perovskite-type NdRh3B by r²SCAN (remark: 4f levels left out) → calculated electronic band gap 0.00 eV
Li2CaNi9 (R-3m) by r²SCAN → maximum on-site magnetic moment 0.68 μB, net magnetization 0.36 T, modulus of the electron spin polarization P(E_F) 66 %, energy by which FM order is favored over the best competing order 18 meV per magnetic atom
Cl6 Co1 Cs2 V1 (Pmma) by r²SCAN → maximum on-site magnetic moment 2.59 μB, net magnetization 0.00 T, energy by which FM order is favored over the best competing order -37 meV per magnetic atom
Co2 Mn2 O13 W3 (Cmm2) by GGA-PBE → atomic volume 30.4 Å^3/atom
dinitrogen tetraoxide (C2/m), NM calculation by r2SCAN+rVV10 → calculated E_g^dir 3.18 eV
Pd1 Pt1 Si1 (I-4m2) by GGA-PBE → formation energy per atom -0.69 eV atom⁻¹
Cr1 F8 Sb1 (C2/m) by r2SCAN+U → total magnetic moment per atom 0.00 μB per atom
La2 O9 Tc3 (P-3m1) by r²SCAN → formation energy per atom -2.41 eV atom⁻¹
Ba5 Ge2 Pb1 (I4/mcm) by r²SCAN → atomic volume 40.6 Å^3/atom
CrGeO4 (C2/m) by r2SCAN+U → atomic volume 9.5 Å^3/atom
thallium(I) tricyanomethanide (R-3c) by r2SCAN+rVV10 → total magnetic moment per atom 0.00 μB per atom
RbNa5As2 (P-3m1) by r2SCAN with spin-orbit coupling → r²SCAN spin-splitting energy ΔE at the VBM 0.000 meV, Rashba parameter at the VBM (r2SCAN) 0.00 eV Å, spin splitting at the bottom of the conduction band with the r2SCAN meta-GGA 0.000 meV, α_R (CBM, r2SCAN) 0.00 eV Å, valley splitting Δ_v of the valence band edge at the r²SCAN level 0.000 meV
Cl1 Mg2 P1 (R-3m) by r2SCAN+rVV10 → formation energy per atom -1.23 eV atom⁻¹
Mn1 Ru1 Y1 (Imma) by r²SCAN → formation energy per atom -0.29 eV atom⁻¹
Al1 Si2 Yb2 (P4/mbm) by r²SCAN → compression modulus 76 GPa
Cr2 Fe1 Se5 (Cmcm) by GGA-PBEsol → ρ_calc 6.09 g/cc, N(E_F) 0.37 per eV per atom
F6 Tc1 V1 (R-3) by r2SCAN+U → ρ_calc 4.06 g/cc
Ba2CoMnO6 (Cmc21) by r2SCAN+U → atomic volume 12.6 Å^3/atom
F6 H2 Mg1 Mn1 (P4/mnc) by PBE0 → formation energy per atom -2.61 eV atom⁻¹
La2 O11 Sr5 V2 (I4/mmm) by r2SCAN+U → formation energy per atom -3.14 eV atom⁻¹
scheelite thorium orthogermanate by DD-r2SCANH with spin-orbit coupling → calculated electronic band gap 7.20 eV
Hf2 Nb1 V6 (P-3m1) by GGA-PBE → formation energy per atom 0.01 eV atom⁻¹
Ag1 Cl3 Co1 (P3m1) by r2SCAN+rVV10 → formation energy per atom -0.77 eV atom⁻¹
Tc4N3 (I4/mmm) by r²SCAN → ρ_calc 9.67 g/cc, decomposition energy ΔE_d (compound minus competing phases) 384 meV atom⁻¹, atomisation energy per atom 5.43 eV atom⁻¹, N(E_F) 0.84 per eV per atom
Fe1 O7 Re1 V1 (R3) by r2SCAN+U (remark: the magnetic order is undecided) → total magnetic moment per atom 0.40 μB per atom
CdInS2Cl (P3m1) by vdW-DF-cx → atomic volume 22.8 Å^3/atom
Li3TaS4 (I-43m) by HSE → total magnetic moment per atom 0.00 μB per atom
manganese(IV) oxide (I41/amd) by r²SCAN → atomic volume 10.1 Å^3/atom [experiment: MnO2 (P42/mnm): volume 9.30 Å³/atom (diffraction)]
Rb3(OH)3·2H2O (Pm) by r²SCAN → total magnetic moment per atom 0.00 μB per atom
Br1 Cs2 Hg2 I5 (P1) by r²SCAN → atomic volume 50.0 Å^3/atom
Ca4 Hg1 La2 Sr1 (P4/mmm) by r²SCAN → maximum on-site magnetic moment 0.37 μB, net magnetization 0.09 T, modulus of the electron spin polarization P(E_F) 22 %, energy by which FM order is favored over the best competing order 10 meV per magnetic atom
CsFe4As4 (Cmmm) by r²SCAN → atomic volume 26.3 Å^3/atom